An ultrathin sheet of WS2 (tungsten disulphide) (No. 194) (3 layers thick) was studied in LDA, where its computed energy gap equals 1.09 eV. Measurements on WS2 (P63/mmc) find a band gap of 1.82 eV (film, 2 layers).

Within PET-OMat-S (machine-learned potential), In4GaAs5 (Imm2) is found to have a formation energy of -0.25 eV per atom.

Within BLYP, a neutral Pd monovacancy (VPd) in Cs2PdCl4 (caesium tetrachloropalladate(II)) (No. 123) (28 atoms per supercell) is found to have a M_tot per cell of 1.999 μ_B and a maximum spin magnetic moment on a single atom of 0.277 μ_B.

A neutral Pt monovacancy (VPt) in PdPtTe4 (No. 14) (24 atoms per supercell) was studied in r2SCAN+rVV10, where its average nearest-neighbor outward relaxation at the defect site equals 0.000 Å and its largest host-atom relaxation distance equals 0.096 Å.

YInSc8Ga2N12 (C2/m) was studied in PET-MAD-S 1.6 (machine-learned potential), where its formation energy equals -1.62 eV per atom.

The (100) surface of PtNiSi2 (Pmn21) (5.3 Å film) was studied in LDA (remark: doubtful: it includes the strain energy of another functional's geometry), where its specific surface energy equals 2.08 J m-2.

V substituting for Ti in Ta3TiC4 (P4/mmm) (1 in 4) was studied in PBEsol, where its lattice constant a equals 3.116 Å, its c-axis length equals 8.804 Å, its ⟨d⟩ from the doped site to its 6 NNs equals 2.176 Å and its relative variation of the volume per atom equals -0.508 %.

PtO (platinum monoxide) (No. 131) was studied in PET-OMat-S (machine-learned potential), where its volume per atom equals 13.2 Å³/atom. Experiment gives PtO (P42/mmc) a volume of 12.34 Å³/atom (diffraction).

K4P2Zn (No. 166) was studied in r²SCAN, where its formation energy equals -0.52 eV per atom.

Within PBE+D3(BJ), NbSTe (No. 160) is found to have a volume per atom of 22.0 Å³/atom.

CdZn3SeSTe2 (Cm) was studied in PBE+D3(BJ), where its formation energy equals -0.53 eV per atom.

Within LDA, a (010)-oriented marcasite iron ditelluride surface (6.1 Å thick layer) (remark: doubtful) is found to have a specific surface energy of 1.17 J m-2.